Compound	Space group	System	measured	Theory	Remark	Result
boron nitride	Amm2, no. 38	-	BN (cubic, F-43m): shear modulus 409 GPa (isotropic average); BN (hexagonal, P63/mmc): Young's modulus 85.495 GPa (ceramic, 298 K, hot-pressed, parallel to pressing)	r²SCAN	-	shear modulus of elasticity 65 GPa; Young modulus 163 GPa
MoMnGe	Pnma	-	-	r²SCAN	-	largest local moment 3.26 μB; magnetisation μ_0M 0.00 T; absolute DOS spin polarization at E_F 0.00 %; ferromagnetic stabilization energy relative to the lowest competing magnetic order -112 meV per magnetic atom
Cu₃Ru₂Ta₂O₁₂	Pn3̄, no. 201	-	-	r2SCAN+U	the magnetic order is undecided	largest local moment 0.99 μB; magnetisation μ_0M 0.06 T; absolute DOS spin polarization at E_F 100 %; ferromagnetic stabilization energy relative to the lowest competing magnetic order -68 meV per magnetic atom
Cr₃ZnB	Cmcm, no. 63	-	-	r²SCAN	-	largest local moment 2.77 μB; magnetisation μ_0M 0.00 T; absolute DOS spin polarization at E_F 0.00 %
BiSnCl₅	P2₁, no. 4	-	-	r2SCAN+rVV10	-	density 4.57 g/cm^3; E_compound − E_competing phases 18 meV atom⁻¹; cohesive energy E_c 3.00 eV atom⁻¹
CuHgO₂	P4₁2₁2, no. 92	-	-	r2SCAN+U	-	largest local moment 0.62 μB; magnetisation μ_0M 0.00 T; ferromagnetic stabilization energy relative to the lowest competing magnetic order -114.3 meV per magnetic atom
Al₂Si₂O₇ (110) surface	C2/m, no. 12	-	-	r²SCAN	-	VBM depth below vacuum 8.22 eV
ordered AgGa₀.₅Al₀.₅S₂	I4̄, no. 82	-	-	r²SCAN	-	ΔH_f -0.77 eV atom⁻¹
Pb₂Ni₂O₇	Fd3̄m, no. 227	NM calculation	-	r²SCAN	-	density 8.82 g/cm^3; cohesive energy E_c 4.06 eV atom⁻¹; DOS at the Fermi level 1.049 per eV per atom
Cu₂RuS₃	Pca2₁, no. 29	-	-	r2SCAN+rVV10	-	average volume per atom 14.6 Å³ per atom
tetraarsenic pentasulfide	P2₁/m, no. 11	-	volume 25.17 Å³/atom (diffraction)	r2SCAN+rVV10	-	average volume per atom 25.2 Å³ per atom
Nb2Se5	C2/m	-	-	r2SCAN+rVV10	-	density 6.09 g/cm^3; E_compound − E_competing phases 65 meV atom⁻¹; cohesive energy E_c 4.69 eV atom⁻¹; DOS at the Fermi level 0.20 per eV per atom
KBe₄P₃	P4/mmm, no. 123	-	-	r²SCAN	-	shear modulus of elasticity 40 GPa; Young modulus 97 GPa
NiSc2SbO6	P1	-	-	r2SCAN+U+rVV10	-	net magnetization 0.00 μB per atom
CuZnO2	C2/m	element: Cu	-	PBEsol+U+V	-	average U value from linear response theory 9.15 eV; average metal–ligand intersite Hubbard V from linear response 1.00 eV; d character of the VBM (PBEsol+U+V) 8 %
Mn2AlO2F3	Cc	-	-	r2SCAN+U	-	ΔH_f -2.88 eV atom⁻¹
PdTi2O6	Cmmm	(010) surface	-	r²SCAN	-	surface formation energy 0.89 J m⁻²
NiSO3·5H2O	P1	-	-	r2SCAN+rVV10	-	density 2.35 g/cm^3; E_compound − E_competing phases 45 meV atom⁻¹; cohesive energy E_c 3.82 eV atom⁻¹
LaY2GaO6	Pna21	-	-	r²SCAN	-	ΔH_f -3.40 eV atom⁻¹
Ba₄SnC₃	C2/m, no. 12	-	-	AFQMC on cohesion (against r2SCAN)	-	cohesive energy correction ΔE_coh from AFQMC -0.18 eV atom⁻¹
SrZr₂VN₅	P2₁/m, no. 11	-	-	r²SCAN	the magnetic order is undecided	net magnetization 0.00 μB per atom
Zn₂InN	P1, no. 1	-	-	r²SCAN	-	ΔH_f -0.01 eV atom⁻¹
LuCo₂Zn₄	I4/mmm, no. 139	-	-	r²SCAN	-	net magnetization 0.00 μB per atom
W₃Re₅C₈	P6̄m2, no. 187	-	-	r²SCAN	-	B_0 424 GPa
NaY₂RuO₆	P2₁/c, no. 14	-	-	r²SCAN	-	average volume per atom 12.1 Å³ per atom
CdSb₄Te₄	P3̄m1, no. 164	-	-	r2SCAN+rVV10	-	ΔH_f -0.15 eV atom⁻¹
ScCrTe₂	P3̄m1, no. 164	-	-	r²SCAN	-	shear modulus of elasticity 29 GPa; Young modulus 74 GPa
MnCo₂Ga₃	P4/mmm, no. 123	-	-	r²SCAN	-	largest local moment 3.33 μB; magnetisation μ_0M 0.00 T; absolute DOS spin polarization at E_F 0.00 %; ferromagnetic stabilization energy relative to the lowest competing magnetic order -9 meV per magnetic atom
NiPd₂Se	Cmcm, no. 63	-	-	r²SCAN	-	calculated band gap E_g 0.00 eV
BaCrHfO₆	P1̄, no. 2	-	-	r²SCAN	-	net magnetization 0.00 μB per atom
Lu₂MoO₅	Cmcm, no. 63	-	-	r²SCAN	-	ΔH_f -3.02 eV atom⁻¹
Ni₃Mo₂N₄	P3̄1m, no. 162	-	-	r²SCAN	-	largest local moment 0.98 μB; magnetisation μ_0M 0.11 T; absolute DOS spin polarization at E_F 12 %; ferromagnetic stabilization energy relative to the lowest competing magnetic order -72 meV per magnetic atom